Computed values

With SOGGA11, we obtain for Zr₃CN₂ (Cm, #8) a formation energy of -1.1 eV/atom.

Calculations on Nb₂Ni (I4/mcm, #140) with HSE06 hybrid DFT yield an average volume per atom of 15 Å³ per atom.

Calculations on chalcopyrite copper gallium sulfide (+1.5% biaxial strain parallel to (001)) with GW (G₀W₀@HSE06) yield a computed VBM–CBM gap of 2.1 eV. Measurements on unstrained CuGaS2 (I-42d) find a band gap of 2.5 eV (10 K, free-exciton photoluminescence).

With HSE06 hybrid DFT, we obtain for BaPbSO6 (P312) an average volume per atom of 14 Å³ per atom.

With PET-OMat-S (machine-learned potential), we obtain for LaAu4 (I4/mmm) a compression modulus of 95 GPa.

Calculations on wurtzite gallium phosphide (+0.5% biaxial strain parallel to (112̄0)) with r2SCAN meta-GGA yield a strain energy Es of 0.620 meV/atom and an average in-plane stress (tensile positive) of 0.975 GPa.

Calculations on rocksaline MgMoN₂ ((101̄0) plane strained biaxially by +4.5%, remaining dimensions unchanged) with r²SCAN+D3(BJ) yield a lowest q = 0 optical phonon frequency ν_opt (minus sign if imaginary) of 97.96 cm-1, a one-third of the trace of the high-frequency dielectric tensor of 11.55 and a static refractive index n(0) averaged over directions of 3.399.

With mBEEF, we obtain for AgSbS3 (Cmcm) a formation energy of 0.0 eV/atom.

With HSE06 hybrid DFT, we obtain for Rb₂HOBr (P2₁/m, #11) a computed VBM–CBM gap of 4.9 eV.

Calculations on NiAs-type aluminum phosphide with DFT-LDA yield a DOS near EF (about ±0.4 eV) of 0.201 states/eV per atom.

With DFT-LDA, we obtain for Ta₅Nb (P4/mmm, #123) a formation energy of 0.0 eV/atom.

Calculations on ZrNi₂In₃ (P6/mmm, #191) with r2SCAN meta-GGA yield a DOS near EF (about ±0.2 eV) of 0.500 states/eV per atom, a polarization-averaged intraband plasma energy of 4.077 eV, a basal-plane Drude plasma energy ħω_p of 4.110 eV, an ωp ∥ c of 4.011 eV, a directionally averaged resistivity–mean free path product of 15.23 10⁻¹⁶ Ω m² and an in-plane ρλ product of 14.44 10⁻¹⁶ Ω m².

With r2SCAN meta-GGA, we obtain for ScAlB₄ (Pmmm, #47) a compression modulus of 200 GPa.

With DFT (PBEsol), we obtain for Zn2SnSiSb4 (I-4) a C44 of 35.78 GPa, a highest phonon frequency at q = 0 for the cell used in the calculation of 323.0 cm-1, a Poisson's ratio (Voigt–Reuss–Hill average) of 0.272, a longitudinal wave velocity of the polycrystalline aggregate of 4.019 km/s, a polycrystalline shear wave velocity of 2.248 km/s and a θD^el of 242.5 K.

Calculations on Cs3KTe2 (P-4m2) with r2SCAN meta-GGA yield a harmonic mean of the directional hole effective masses of 2.017 m_e.

With optPBE-vdW, we obtain for TaVSi (Imma, #74) a formation energy of -0.4 eV/atom.

With DFT (PBEsol), we obtain for Rb4RuO4 (C2/m) (remark: without LO-TO splitting) a maximum zone-center phonon frequency (no LO-TO splitting) of 687 cm-1.

With HISS, we obtain for ordered MgMnSi₀.₇₅Ge₀.₂₅ (I4mm, #107) (uniaxial strain ∥ [110]: +1.5%) (remark: not the ground state; doubtful) a strain energy Es of 1.316 meV/atom and an axial stress under uniaxial loading (tensile positive) of 1.625 GPa.

With HSE06 hybrid DFT, we obtain for SrCo₂As₂ (I4/mmm, #139) (remark: doubtful: it relaxed to a cell whose proportions differ from the given one's by over 8%) a formation energy of -0.5 eV/atom.

With DFT (PBEsol), we obtain for ordered Cs₀.₅Rb₀.₅CaSb (P4mm, #99) a static dielectric constant ε0 of 12.

Calculations on V₂Ta₃ (R3̄m, #166) with HSE06 hybrid DFT yield a formation energy of 0.0 eV/atom.

With r2SCAN meta-GGA, we obtain for Ti₁₀CdIn (C2/m, #12) a formation energy of 0.0 eV/atom.

With DFT (PBEsol), we obtain for TiSnO₄ (I4̄m2, #119) ((1+1) SL) (remark: doubtful: two programs disagree under PBEsol) an isotropic average of the lattice thermal conductivity tensor at 300 K of 8.462 W m⁻¹ K⁻¹, an in-plane (⊥ c) lattice thermal conductivity at 300 K of 10.36 W m⁻¹ K⁻¹, a κph ∥ c at 300 K of 4.673 W m⁻¹ K⁻¹ and a mean κ_lat of the monoisotopic crystal at T = 300 K of 8.514 W m⁻¹ K⁻¹.

Calculations on CuInTe2 (I-42d) with DFT (PBEsol) yield an average volume per atom of 30 Å³ per atom. When it is measured, the volume is 29.33 Å³/atom (diffraction).

Calculations on Ti₄AuCu (P4/mmm, #123) (at the lattice parameters of Ti₄NiCu) with LAK yield a DOS near EF (about ±0.2 eV) of 0.474 states/eV per atom.

With HSE06 hybrid DFT, we obtain for Y₄HfRu (P4/mmm, #123) a formation energy of -0.1 eV/atom.

Calculations on CuNi₄Al₅ (P4/mmm, #123) with HSE06 hybrid DFT yield a DOS near EF (about ±0.2 eV) of 0.271 states/eV per atom.

With PET-OMAD-S (machine-learned potential), we obtain for Hg₂Zn₄S₃Te₃ (P3m1, #156) a C44 of 13.58 GPa, a Poisson's ratio (Voigt–Reuss–Hill average) of 0.346, a longitudinal wave velocity of the polycrystalline aggregate of 3.539 km/s, a polycrystalline shear wave velocity of 1.716 km/s and a θD^el of 195.2 K.

Calculations on CuNb₂S₅O (P1, #1) (uniaxial strain ∥ [010]: +3%) with r²SCAN-L yield a DOS near EF (about ±0.2 eV) of 0.309 states/eV per atom.

Calculations on HfRhPtSi (I4̄m2, #119) with DFT (PBEsol) yield a DOS near EF (about ±0.2 eV) of 0.602 states/eV per atom, an average Fermi velocity of 3.573 10⁵ m/s, a polarization-averaged intraband plasma energy of 4.153 eV, a directionally averaged resistivity–mean free path product of 13.07 10⁻¹⁶ Ω m² and a ρ0λ along c of 13.15 10⁻¹⁶ Ω m².

With r²SCAN-L, we obtain for ReAlGe (P4/nmm, #129) an electron effective mass m* of 0.42 m_e.

Calculations on AgCuAl₂Se₄ (I4̄, #82) with LC-ωPBE yield a compression modulus of 71 GPa.